Computed values

1. CSi3 in P-4m2: PBEsol (remark: without LO-TO splitting) highest-frequency Γ mode without LO–TO splitting 627 cm⁻¹
2. W2MoSi6 in C222, at 2.5 GPa: PBEsol (remark: without LO-TO splitting) highest-frequency Γ mode without LO–TO splitting 428 cm⁻¹
3. GaLi3 in Fm-3m, with the lattice vectors of Li3Ag: PBE (remark: without LO-TO splitting) highest-frequency Γ mode without LO–TO splitting 357 cm⁻¹
4. R8 Si, at 7.5 GPa: EDIP (force field) (remark: without LO-TO splitting) highest-frequency Γ mode without LO–TO splitting 704 cm⁻¹ [experiment: Si (diamond, Fd-3m) at ambient pressure: highest zone-centre phonon = 15.56 THz (Raman spectroscopy)]
5. CdZn3S3Se in P3m1, +1.5% biaxial strain in the (0001) plane: PBEsol (remark: without LO-TO splitting) highest-frequency Γ mode without LO–TO splitting 331 cm⁻¹
6. ZnMnO2 in P3m1: rigid-ion Morse (force field) (remark: not the ground state; without LO-TO splitting) highest-frequency Γ mode without LO–TO splitting 646 cm⁻¹
7. MnB2 in P6/mmm: r2SCAN (remark: not the ground state; doubtful; without LO-TO splitting) highest-frequency Γ mode without LO–TO splitting 625 cm⁻¹
8. BiAsSeTe2 in R3m: PET-MAD-S 1.6+D3(BJ) (machine-learned potential) (remark: without LO-TO splitting) highest-frequency Γ mode without LO–TO splitting 203 cm⁻¹
9. InBiSe3, free-standing 2D crystal, both in-plane lattice constants changed by +0.8%: PBE (remark: without LO-TO splitting) highest-frequency Γ mode without LO–TO splitting 185 cm⁻¹
10. ordered Si0.5Ge0.5 in Ama2, -1% uniaxial strain parallel to [010]: MACE-MPA-0 (machine-learned potential) (remark: without LO-TO splitting) highest-frequency Γ mode without LO–TO splitting 400 cm⁻¹ [experiment: Si0.5Ge0.5 (diamond-type random alloy, Fd-3m): highest zone-centre phonon = 490 cm⁻¹ (film, 300 K, Raman scattering)]
11. GaAlPSb in R3m: MACE-MPA-0 (machine-learned potential) (remark: without LO-TO splitting) highest-frequency Γ mode without LO–TO splitting 421 cm⁻¹
12. NiTiSi2 in P4/mmm: MACE-MPA-0 (machine-learned potential) (remark: without LO-TO splitting) highest-frequency Γ mode without LO–TO splitting 339 cm⁻¹